Computed values

Formula & Space group & Case & Method & Result & expt. \\
\hline
TaZnAl$_{2}$ & P4/mmm & - & PBEsol & bulk elastic modulus 138 GPa & - \\
ordered In$_{0.8}$Ga$_{0.2}$N & I$\bar{4}$ & ε$_{biax}$ = +1.2% in the (001) plane & HSE12 & calculated bandgap energy 1.15 eV & In0.8Ga0.2N (alloy, P63mc): band gap 0.98 eV (film, 10 K, photoluminescence) \\
Cd4Zn2S3Te3 & P3m1 & - & PET-OMat-S+D3(BJ) (machine-learned potential) & formation energy per atom -0.52 eV/atom & - \\
TiTa2Al2 & P4/mbm & - & HSE12 & density of states within about 0.2 eV of the Fermi energy 0.382 states/eV per atom & - \\